First-principles data

When Co₅Ni (P2/m, no. 10) ((001) plane strained biaxially by +1.5%, remaining dimensions unchanged) is calculated with WC, the net magnetic moment μ is 1.48 μB per atom.

When La₂FeAlO₆ (R3̄, no. 148) (-4.5% [0001] uniaxial strain) is calculated with TPSS, the net magnetic moment μ is 0.10 μB per atom.

We ran PBEsol on FeZrO3 (R-3) (remark: not the ground state) and found that its net magnetic moment μ is 0.00 μB per atom.

We ran LDA on LaCo₂As₂ (I4/mmm, no. 139) and found that its net magnetic moment μ is 0.31 μB per atom. Measurements on it find a net moment of 0.176 μB/atom (with 1.98 Co atoms per formula unit, at 10 K, from the magnetisation in a field, on a polycrystal).

When MnNi₆Al (P4/mmm, no. 123) is calculated with revPBE, the net magnetic moment μ is 0.67 μB per atom. Experiment gives Mn0.5Al0.5Ni3 (alloy, Pm-3m) a saturation moment per atom of 0.465 μB (Spontaneous magnetisation extrapolated to 0 K).

When FeCoAgPb (F4̄3m, no. 216) (at a pressure of 3 GPa) is calculated with PBEsol, the net magnetic moment μ is 1.06 μB per atom.

We ran PBE on Heusler FeCo₂Si and found that its net magnetic moment μ is 1.36 μB per atom. As measured, it has a saturation moment per atom of 1.48 μB (full Heusler).

When KCr₁₁O₁₇ (R3m, no. 160) is calculated with PBE+U, the net magnetic moment μ is 1.14 μB per atom.

We ran PW91 on TiGa₃O₆ (R3, no. 146) and found that its net magnetic moment μ is 0.09 μB per atom.

We ran PBE on Zr₉V₄Ni (P6₃/mmc, no. 194) and found that its net magnetic moment μ is 0.00 μB per atom.

We ran PBE on CoNiAl (I4mm, no. 107) (+1.5% [110] uniaxial strain) and found that its net magnetic moment μ is 0.39 μB per atom.

We ran PBEsol on Co₆TiSiGe₅ (P6mm, no. 183) (-1.5% [0001] uniaxial strain) and found that its net magnetic moment μ is 0.00 μB per atom.

We ran PBEsol on Co3Au3InSn (Pmm2) and found that its net magnetic moment μ is 0.59 μB per atom.

We ran PBEsol on Ba₂FeTaO₆ (barium iron tantalate) (Fm3̄m, no. 225) and found that its net magnetic moment μ is 0.50 μB per atom.

We ran PBE on MnRhSi (Pnma) and found that its net magnetic moment μ is 1.16 μB per atom.

When CuNiF4 (Cmmm) is calculated with PBE (remark: doubtful), the net magnetic moment μ is 0.38 μB per atom.

We ran PBE+U on Pd₃Fe₂PtO₈ (P1̄, no. 2) and found that its net magnetic moment μ is 0.69 μB per atom.

We ran PBEsol on Sb₂MnFeO₆ (R3, no. 146) and found that its net magnetic moment μ is 0.10 μB per atom.

We ran PBE+U on KBaFeO₃ (Cmce, no. 64) and found that its net magnetic moment μ is 0.00 μB per atom.

We ran PBE on FePd (R-3m) and found that its net magnetic moment μ is 1.61 μB per atom. Experiment gives Fe0.5Pd0.5 (alloy, Fm-3m) a saturation moment per atom of 1.586 μB.

When NaCrSe₂ (R3̄m, no. 166) (+3% biaxial strain parallel to (0001)) is calculated with HSE06, the net magnetic moment μ is 0.75 μB per atom. In the lab, unstrained NaCrSe2 (R-3m) shows a saturation moment per atom of 0.75 μB (single crystal, in a saturating field, 2 K, SQUID magnetometry).

We ran PBE on CuZn₃O₄ (P3m1, no. 156) and found that its net magnetic moment μ is 0.05 μB per atom.

We ran r²SCAN on Sr₃Ni₁₀O₁₇ (C2/m, no. 12) and found that its net magnetic moment μ is 0.11 μB per atom.

We ran r²SCAN on Li₂Fe₂F₇ (Imm2, no. 44) and found that its net magnetic moment μ is 0.05 μB per atom.

We ran HSE06 on a two-dimensional (2D) nanosheet of VOBr (vanadium(III) oxybromide) (in-plane strain: +2%, biaxial) and found that its net magnetic moment μ is 0.67 μB per atom.

We ran PBE on ferberite (iron(II) tungstate) (P2/c, no. 13) (+2.25% shear deformation between [100] and [010]) and found that its net magnetic moment μ is 0.67 μB per atom.

When Co₂RuSi (Fm3̄m, no. 225) is calculated with r²SCAN, the net magnetic moment μ is 1.22 μB per atom.

When FeZn4O5 (P1) is calculated with r²SCAN, the net magnetic moment μ is 0.41 μB per atom.

We ran PBE+U on Cs₂Mn₂O₃ (P2₁/c, no. 14) and found that its net magnetic moment μ is 0.00 μB per atom.

We ran r²SCAN on VNbS₄ (P6̄m2, no. 187) (remark: doubtful) and found that its net magnetic moment μ is 0.16 μB per atom.

When CaCu₅O₆ (P3m1, no. 156) is calculated with PBE, the net magnetic moment μ is 0.25 μB per atom.

When MnCoF4 (Cmmm) is calculated with MS2, the net magnetic moment μ is 0.33 μB per atom.